Simulation summary

When Nb<sub>2</sub>WSi<sub>3</sub>C<sub>6</sub> (P3m1) is calculated with v2-sregTM, the mean density of states in a window of roughly ±0.4 eV centred on E<sub>F</sub> is 0.284 states/eV per atom.

When LiZrRhSi (F-43m) is calculated with DFT-PBEsol, the elastic stiffness coefficient c<sub>44</sub> is 102.1 GPa, the Poisson's ratio ν<sub>H</sub> in the Hill approximation is 0.290, the v<sub>L</sub> (polycrystal) is 6.247 km s⁻¹, the transverse wave speed c<sub>T</sub> in a polycrystalline solid is 3.397 km s⁻¹ and the Θ<sub>D</sub> (elastic) is 463.3 K.

We ran rev-vdW-DF2 on Ga<sub>2</sub>Se<sub>3</sub>S<sub>2</sub> (Cm) and found that its electron effective mass m* is 0.20 m₀.

We ran DFT-PBEsol on V<sub>3</sub>Pd<sub>7</sub> (C2/m) (AFM, alternating (010) planes) and found that its volume per atom is 14.0 Å³/atom.

When h-boron nitride (P6<sub>3</sub>/mmc) (+1.5% [1-100] uniaxial strain, lateral dimensions fixed) is calculated with non-SCC DFTB+LJ (tight binding) (remark: doubtful), the directional harmonic mean hole mass ⟨1/m<sub>h</sub>*⟩⁻¹ is 0.965 m₀.

When ZnCdHg<sub>3</sub>S<sub>2</sub>Te<sub>3</sub> (Pm) is calculated with DFT-PBEsol, the computed band-gap energy is 0.00 eV.

We ran DFT-HSE06 on Pb2Zn2S3Te (Amm2) (at 2 GPa) and found that its a is 4.067 Å, its unit cell dimension b is 9.035 Å, its c-axis length is 11.69 Å, its density is 5.944 g cm⁻³, its mean nearest-neighbour (NN) spacing is 2.522 Å and its minimum first-shell coordination distance d<sub>min</sub> of Pb is 2.776 Å.

We ran DFT-HSE06 on Sc3Ni2Hg (P4/mmm) and found that its formation enthalpy is -0.51 eV/atom.

We ran DFT-PBEsol on Mn<sub>3</sub>Fe<sub>3</sub>Co<sub>2</sub>Pt<sub>2</sub> (P4mm) (lattice fixed to that of Mn<sub>3</sub>Fe<sub>3</sub>Co<sub>2</sub>Ni<sub>2</sub>) (remark: doubtful) and found that its magnetization M is 0.64 μ_B/atom.

When C6H10F6N2Si (P2/c) (at 2 GPa) is calculated with HSE06+D3 (remark: doubtful), the directional harmonic mean hole mass ⟨1/m<sub>h</sub>*⟩⁻¹ is 4.361 m₀.

When Y<sub>6</sub>Si<sub>2</sub>PTe<sub>3</sub> (C2/m) is calculated with DFT-PBEsol, the volume per atom is 25.8 Å³/atom.

When Pb<sub>4</sub>SrTe<sub>5</sub> (R-3m) ((0001)-plane biaxial strain: +1.6%, cell clamped out of plane) is calculated with DFT-r2SCAN, the directional harmonic mean hole mass ⟨1/m<sub>h</sub>*⟩⁻¹ is 0.216 m₀, the strain-induced change in total energy is 4.855 meV per atom and the average in-plane stress (tensile positive) is 1.351 GPa.

We ran DFT-HSE06 on PtPdNi<sub>3</sub> (Imm2) and found that its mean density of states in a window of roughly ±0.2 eV centred on E<sub>F</sub> is 0.308 states/eV per atom, its near-E<sub>F</sub> spin polarization is -24.62 % and its highest spin magnetic moment among all atomic sites is 1.134 Bohr magnetons.

We ran DFT-r2SCAN on FeRuPt4Ni4 (P4mm) and found that its mean density of states in a window of roughly ±0.2 eV centred on E<sub>F</sub> is 0.947 states/eV per atom, its near-E<sub>F</sub> spin polarization is -38.79 % and its highest spin magnetic moment among all atomic sites is 3.175 Bohr magnetons.

When davemaoite (calcium metasilicate) (Pm-3m) (-1.5% isotropic strain within the (001) plane) is calculated with DFT-PBEsol, the strain-induced change in total energy is 5.460 meV per atom and the average in-plane stress (tensile positive) is -6.627 GPa.

When SrAuZnAs2 (I-4m2) is calculated with PET-MAD-S 1.6 (machine-learned potential) (remark: without LO-TO splitting), the highest phonon wavenumber at q = 0 (without LO–TO splitting) is 159 1/cm.

When L21 MnNi<sub>2</sub>Sb (+2% [001] uniaxial strain, lateral dimensions fixed) is calculated with DFT-PBEsol, the mean density of states in a window of roughly ±0.2 eV centred on E<sub>F</sub> is 0.566 states/eV per atom, the average band velocity magnitude at E<sub>F</sub> is 4.405 10⁵ m/s, the near-E<sub>F</sub> spin polarization is -11.47 %, the highest spin magnetic moment among all atomic sites is 3.531 Bohr magnetons, the strain-induced change in total energy is 2.347 meV per atom and the uniaxial stress (tension positive) is 3.039 GPa.

In the lab, PbO2 (Pbcn) at ambient pressure shows a volume of 13.49 Å³/atom (diffraction). When alpha-lead(IV) oxide (at p = 4 GPa) is calculated with DFT-PBEsol, the volume per atom is 13.2 Å³/atom.

We ran rev-vdW-DF2 on molybdenum hexafluoride (MoF<sub>6</sub>) (Im-3m) (at p = 6 GPa) (remark: doubtful) and found that its electron effective mass m* is 4.46 m₀.

When CS2 (P42/mnm) is calculated with r2SCAN+D3(BJ), the elastic stiffness coefficient c<sub>33</sub> is 8.52 GPa and the elastic stiffness coefficient c<sub>44</sub> is 3.48 GPa.

When Cs<sub>2</sub>KRbMg<sub>2</sub>Cd<sub>2</sub>Sb<sub>4</sub> (Fmm2) (uniaxial strain ∥ [100]: -1.2%) is calculated with LAK, the directional harmonic mean hole mass ⟨1/m<sub>h</sub>*⟩⁻¹ is 0.409 m₀.

We ran rev-vdW-DF2 on Pd<sub>2</sub>BiTe<sub>3</sub> (P-3m1) and found that its mean density of states in a window of roughly ±0.4 eV centred on E<sub>F</sub> is 0.517 states/eV per atom.

When C2H8MnN2O4Te2 (P21/c) (at 8 GPa) is calculated with N12, the magnetization M is 0.26 μ_B/atom.

We ran DFT-PBEsol on Ru<sub>3</sub>Pt<sub>2</sub>Ag (Cm) and found that its volume per atom is 14.4 Å³/atom.

We ran DFT-r2SCAN on SrCaHf<sub>2</sub>O<sub>6</sub> (Pmn2<sub>1</sub>) and found that its computed min. direct gap is 5.010 eV.

When FePb<sub>4</sub> (P4/mcc) (lattice fixed to that of FeSn<sub>4</sub>) is calculated with DFT-PBEsol, the mean density of states in a window of roughly ±0.4 eV centred on E<sub>F</sub> is 0.663 states/eV per atom, the near-E<sub>F</sub> spin polarization is -20.77 %, the elastic stiffness coefficient c<sub>11</sub> is 91.05 GPa, the elastic stiffness coefficient c<sub>12</sub> is 14.10 GPa, the elastic stiffness coefficient c<sub>13</sub> is 99.47 GPa and the elastic stiffness coefficient c<sub>33</sub> is 131.8 GPa.

We ran DFT-PBEsol on PuGe (Pnma) (+1.5% isotropic strain within the (100) plane) and found that its a is 8.324 Å, its unit cell dimension b is 4.041 Å, its c-axis length is 5.328 Å, its density is 11.74 g cm⁻³, its mean nearest-neighbour (NN) spacing is 2.797 Å and its minimum first-shell coordination distance d<sub>min</sub> of Pu is 2.955 Å.

In experiments on ZnGeAs2 (I-42d), the formation enthalpy is -73.2 kJ/mol. When chalcopyrite zinc germanium arsenide is calculated with DFT-PBEsol, the formation enthalpy is -0.13 eV/atom.

We ran MACE-MPA-0 (machine-learned potential) on Zn<sub>2</sub>CuGaSe<sub>4</sub> (Amm2) (remark: without LO-TO splitting) and found that its highest phonon wavenumber at q = 0 (without LO–TO splitting) is 239 1/cm.

We ran DFT-HSE06 on Sc<sub>2</sub>Sn<sub>3</sub>N<sub>4</sub> (P-3m1) (remark: doubtful: it includes the strain energy of another functional's geometry) and found that its formation enthalpy is -0.58 eV/atom.

We ran PET-OMat-S (machine-learned potential) on Sr2Mg2ZnGa3Si4 (Cm) (remark: without LO-TO splitting) and found that its highest phonon wavenumber at q = 0 (without LO–TO splitting) is 260 1/cm.

We ran DFT-r2SCAN on cupric phosphide (Cu<sub>3</sub>P<sub>2</sub>) (P4<sub>2</sub>/nmc) and found that its mean density of states in a window of roughly ±0.4 eV centred on E<sub>F</sub> is 0.491 states/eV per atom.